DFT results

| crystal | space group | system | observed | theory | remark | result |
|---|---|---|---|---|---|---|
| Cd7PbS8 | Amm2 | neutral cadmium monovacancy (site 3 of 4), 32 atoms/cell | - | HSE06 | - | calculated width of the largest electronic gap close to E_F 0.831 eV; calculated occupied-unoccupied gap 0.227 eV; total spin moment per cell 0.000 μB; largest on-site spin moment 0.000 μB |
| PbCaSr | Pnma | gallium substituting for lead, substituted fraction x = 1/8 | - | PBEsol | doubtful: the moment doesn't fit the electron count, so bands are partly filled on this k-mesh | total spin moment per cell 0.778 μB; largest on-site spin moment 0.175 μB |
| YScCTe | P63mc | (11-20) surface, 7.3 Å film | - | r²SCAN | - | ionization potential 4.87 eV |
| Mg3TlInGa3 | C2 | - | - | WC | - | D(E) averaged from about 0.4 eV below to about 0.4 eV above E_F 0.384 states/eV per atom |
| SrCaYAgSe4 | P2/m | - | - | B1WC | - | average volume per atom 25.3 Å^3/atom |
| chalcopyrite InCuS2 | I-42d | - | formation enthalpy = -222 kJ/mol (give or take 0.034, from 902 to 1,110 K, by Knudsen-cell mass spectrometry) | PBEsol | - | formation energy per atom -0.52 eV per atom |
| Sr2AsCl | R-3m | neutral As-on-Cl antisite, 28-atom cell | - | HSE06 | - | calculated width of the largest electronic gap close to E_F 1.327 eV; calculated occupied-unoccupied gap 0.000 eV; total spin moment per cell 2 μB; largest on-site spin moment 0.555 μB |
| Fe2ScYCGe2 | Cm | (0 1 0) face, slab thickness = 7.7 Å | - | HSE03 | doubtful: it includes the strain energy of another functional's geometry | E_surf 1.38 J/m^2 |
| MnFe3PtPd | Pmm2 | (110) surface, 8.5 Å film | - | HSE06 | - | D(E) averaged from about 0.2 eV below to about 0.2 eV above E_F 0.349 states/eV per atom; spin polarisation near the Fermi level -35.06 %; largest on-site spin moment 4.277 μB |
| CdBeSe2 | Pmn21 | boron substituting for beryllium, substituted fraction x = 1/8 | - | HSE06 | - | calculated width of the largest electronic gap close to E_F 2.017 eV; calculated occupied-unoccupied gap 0.000 eV |
| PtCoB2 | C2/m | - | - | PBEsol | - | D(E) averaged from about 0.4 eV below to about 0.4 eV above E_F 0.402 states/eV per atom; shear modulus (VRH average) 66.28 GPa; polycrystalline Young's modulus (Hill) 185.2 GPa; highest Γ-point phonon frequency of the simulation cell 792.3 1/cm; Poisson's ratio (Voigt–Reuss–Hill average) 0.397; speed of sound (longitudinal, polycrystalline) 5.577 km/s |
| Zn2Au2Ti | Cmcm | (0 0 1) face, slab thickness = 8.6 Å | - | HSEsol | - | vacuum work function 4.53 eV |
| Au3CuGa2 | Pmmn | (001) surface, 10.8 Å film | - | r²SCAN | - | D(E) averaged from about 0.2 eV below to about 0.2 eV above E_F 0.277 states/eV per atom |
| Ga4Cu7Au3 | P-1 | neutral gallium monovacancy (next to 4 Au and 6 Cu), 28-atom supercell, referenced to the pure elements | - | PBEsol | - | energy of formation 1.18 eV |
| Sc2Cu3Al | P63/mmc | neutral Al vacancy, 36-atom cell | - | r²SCAN | - | mean outward NN displacement Δr around the defect -0.038 angstrom; maximum change in position of a host atom 0.046 angstrom |
| Ag5La4Ca | P4/mmm | (1 1 0) face, slab thickness = 7.8 Å | - | PET-MAD-S 1.6 (machine-learned potential) | - | E_surf 0.78 J/m^2 |
| IrMoTaTi | F-43m | (1 1 0) face, slab thickness = 4.4 Å | - | r²SCAN | - | D(E) averaged from about 0.2 eV below to about 0.2 eV above E_F 0.810 states/eV per atom |
| ZnAuPdMg | F-43m | (1 1 0) face, slab thickness = 11.1 Å | - | LDA | - | vacuum work function 4.63 eV |
| Sc2FePt | P4/mmm | (110) surface, 11.2 Å film | - | mBEEF | - | D(E) averaged from about 0.2 eV below to about 0.2 eV above E_F 0.651 states/eV per atom; spin polarisation near the Fermi level -8.54 %; largest on-site spin moment 2.692 μB |
| Pt9TaY2 | P4/mmm | gadolinium substituting for yttrium, substituted fraction x = 1/4 | - | PBEsol | - | substitutional energy 0.17 eV |
| SnIn2S | I-42d | - | - | PET-OMat-S (machine-learned potential) | - | bulk elastic modulus 35 GPa |
| MoWNbSe6 | Cm | bismuth substituting for selenium (site 3 of 6), substituted fraction x = 1/18 | - | HSE12s | - | D(E) averaged from about 0.4 eV below to about 0.4 eV above E_F 0.275 states/eV per atom |
| L10 FeNi | - | lithium substituting for iron, substituted fraction x = 1/16 | - | PBEsol+DMFT | - | largest long-lived d-shell local moment in the paramagnetic state 2.321 μB; largest equal-time local magnetic moment of any d shell 2.622 μB |
| Al3Ru4Mo | I4/mmm | - | - | r²SCAN+rVV10 | - | D(E) averaged from about 0.4 eV below to about 0.4 eV above E_F 0.435 states/eV per atom |